DFT results

We ran r²SCAN on Ti2WAl3 [P-3m1, trigonal] and found that its intrinsic resistivity at 300 K is 25.2 micro-ohm cm. When Pt4GaGe [P4/mmm, tetragonal] is calculated with r²SCAN, the volumetric mass density is 15.59 g/cc, the average nearest-neighbour interatomic distance is 2.515 Å, the lattice parameter a is 4.114 Å, the c lattice constant is 5.808 Å and the avg. NN distance at the Ge site (8 neighbors) is 2.514 Å. When Hf2MoVN2 [Pm, monoclinic] is calculated with SevenNet-l3i5 (machine-learned potential), the atomic volume is 13.3 A^3/atom. We ran PET-OMat-S (machine-learned potential) on IrPSe [P2_13, cubic] and found that its vL (polycrystal) is 5.691 km/s, its transverse wave speed cT in a polycrystalline solid is 3.357 km/s and its Debye temperature from elastic wave velocities is 433.0 K. When Al2SSe2 [C2/m] is calculated with rev-vdW-DF2, the lowest Γ-point phonon frequency excluding acoustic modes (imaginary reported as negative) is 38.20 cm^-1, the average κL at 300 K is 4.708 W/(m·K) and the lattice thermal conductivity (κxx + κyy + κzz)/3 at 300 K with one isotope per element is 4.779 W/(m·K). When Sc6SiGeC2 [Fm-3m, cubic] ((001) in-plane biaxial strain of +1.6%, no out-of-plane cell relaxation) is calculated with r²SCAN, the electronic density of states near the Fermi level (within about 0.2 eV) is 0.471 states/eV per atom, the energy relative to the unstrained structure is 8.042 meV/atom and the average in-plane stress (tensile positive) is 4.424 GPa. When Hf2Sn [I4/mmm] is calculated with GGA-PBEsol, the elastic modulus C13 is 83.01 GPa, the elastic modulus C33 is 189.3 GPa, the elastic modulus C44 is 93.23 GPa, the polarization-averaged intraband plasma energy is 2.852 eV, the Drude ħω_p (ab-plane component) is 2.425 eV and the unscreened plasma frequency along c is 3.556 eV. When YFeOSe2 [C2/m, monoclinic] is calculated with AM05+U, the electronic density of states near the Fermi level (within about 0.4 eV) is 0.239 states/eV per atom, the spin polarisation of the electronic states near the Fermi level is 72.53 % and the maximum spin magnetic moment on a single atom is 3.340 μ_B. When rock-salt SrO [Fm-3m] (+1.2% shear strain between [001] and [110]) is calculated with N12 (remark: without LO-TO splitting), the maximum zone-center phonon frequency (no LO-TO splitting) is 201 cm^-1. Experimentally, unstrained SrO (Fm-3m) has a highest zone-centre phonon of 224 cm⁻¹. When BaZn4La [F-43m, cubic] is calculated with r²SCAN, the electronic density of states near the Fermi level (within about 0.2 eV) is 0.774 states/eV per atom, the polarization-averaged intraband plasma energy is 4.106 eV and the ρ × λ (directional average) is 14.31 10⁻¹⁶ Ω m². When In5N4Sb [R3m, rhombohedral] is calculated with MACE-MPA-0 (machine-learned potential), the Hill shear modulus is 20.81 GPa, the Hill Young's modulus EH is 55.12 GPa, the elastic modulus C11 is 118.5 GPa, the elastic modulus C12 is 59.68 GPa, the elastic modulus C13 is 17.35 GPa and the elastic modulus C33 is 73.87 GPa. We ran DD-PBE0 on MgHgZnCdTe4 [Cm, monoclinic] (-1% biaxial strain parallel to (010)) and found that its calculated min. direct gap is 1.293 eV. We ran PET-OMAD-S (machine-learned potential) on In3Al2N2P3 [R3m, rhombohedral] (uniaxially strained by +2.4% along [1-100], zero transverse strain) and found that its lowest Γ-point phonon frequency excluding acoustic modes (imaginary reported as negative) is 38.69 cm^-1. When ZrNi2As2 [P-3m1] is calculated with r2SCAN+rVV10, the ΔHf is -0.71 eV/atom. When Pt5Au [Cmmm] is calculated with BLYP, the ΔHf is 0.04 eV/atom. We ran HSE on BaGaPO [P3m1, trigonal] and found that its calculated min. direct gap is 2.487 eV. When Zr2CS MAX phase [P6_3/mmc, hexagonal] (+1.5% biaxial strain parallel to (10-10)) is calculated with GGA-PBEsol, the λep is 0.142 and the electronic mean free path at T = 300 K is 21.46 nm. When CsBrF2 [Pnnm, orthorhombic] (+1.5% biaxial strain parallel to (010)) is calculated with DD-r2SCANH, the calculated min. direct gap is 8.081 eV. We ran HSE on AgRbBi2S4 [C2, monoclinic] and found that its atomic volume is 31.8 A^3/atom. We ran BLYP+D3(BJ) on Rb2NaInF6 [I4/m, tetragonal] (remark: doubtful) and found that its lowest Γ-point phonon frequency excluding acoustic modes (imaginary reported as negative) is 50.05 cm^-1. When BeZnTe2 [P-4m2] (+0.75% uniaxial strain along [001]) is calculated with r²SCAN, the calculated energy band gap is 2.02 eV. We ran HSE on LiBa4AgC2O10 [I-42m, tetragonal] and found that its calculated energy band gap is 3.20 eV. We ran GGA-PBEsol on Ag2LuBiTe4 [P2/m, monoclinic] and found that its compression modulus is 59 GPa. When Al5P2As2Bi [R3m] (-0.5% biaxial strain in the (0001) plane) is calculated with PET-OMAD-S (machine-learned potential), the lowest Γ-point phonon frequency excluding acoustic modes (imaginary reported as negative) is 35.68 cm^-1. When CaLa2PtO [P4/mmm, tetragonal] is calculated with HSE, the electronic density of states near the Fermi level (within about 0.2 eV) is 0.543 states/eV per atom. When stannite Cu2CdSnS4 (ε_[100] = +3.6%, uniaxial) is calculated with B1WC, the calculated energy band gap is 1.04 eV. In the lab, unstrained Cu2CdSnS4 (I-42m) shows a band gap of 1.38 eV. When AlGe2Sb [I-42d, tetragonal] (-0.8% biaxial strain parallel to (001)) is calculated with HISS, the calculated min. direct gap is 1.182 eV, the energy relative to the unstrained structure is 1.208 meV/atom and the average in-plane stress (tensile positive) is -0.941 GPa. When RbLiCdO2 [C2/m] is calculated with r²SCAN, the total (electronic + ionic) dielectric constant is 8.9. We ran OFR2 on InAlS2 [Ima2, orthorhombic] and found that its me* is 0.34 m_e. We ran PET-OMAD-S (machine-learned potential) on Ca4TeSeF4 [Cmmm, orthorhombic] ((001) in-plane biaxial strain of +3%, no out-of-plane cell relaxation) and found that its lowest Γ-point phonon frequency excluding acoustic modes (imaginary reported as negative) is -55.99 cm^-1. When Ni2As [Fm-3m] is calculated with HSE12, the electronic density of states near the Fermi level (within about 0.2 eV) is 0.519 states/eV per atom, the mean Fermi velocity ⟨vF⟩ is 7.399 10⁵ m/s, the elastic modulus C11 is 105.7 GPa, the elastic modulus C12 is 205.4 GPa and the elastic modulus C44 is 50.47 GPa. We ran DD-r2SCANH on K2ZnCl4 [I4/mmm, tetragonal] (using the Rb2ZnCl4 cell parameters) and found that its calculated energy band gap is 6.86 eV.